Experiment gives SiO2 (P41212) a volume of 14.27 Å³/atom (296 K, diffraction). Calculations on alpha-cristobalite SiO2 [P41212] with PBEsol+D3(BJ) yield a mean atomic volume of 13.6 Å³/atom. With PBE+U, we obtain for Cu$_5$PtGd [Pnma] a mean atomic volume of 15.4 Å³/atom. With PBEsol, we obtain for Ga4AsP3 [P-43m] a mean atomic volume of 20.7 Å³/atom. Calculations on Ga$_3$In$_4$As$_7$ [R3m] (R3m chemical order, 43% hetero-pairs) with SevenNet-l3i5 (machine-learned potential) yield a mean atomic volume of 27.2 Å³/atom.